Simulation summary

## rhombohedral PbThCl₆ (lead thorium chloride) [R3̄, no. 148]
r2SCAN+rVV10 results
volume: 30.9 Å³ per atom

## Na4BaCu3F12 [Im-3]
DFT-r2SCAN results
volume: 12.9 Å³ per atom

## MgIn2S4 [I-42m]
r2SCAN+rVV10 results
volume: 24.9 Å³ per atom
experiment: MgIn2S4 (Fd-3m): volume = 21.80 Å³/atom (diffraction)

## CaCu5-type SrCu₅
DFT-r2SCAN results
volume: 15.7 Å³ per atom
experiment: volume = 16.21 Å³/atom (diffraction)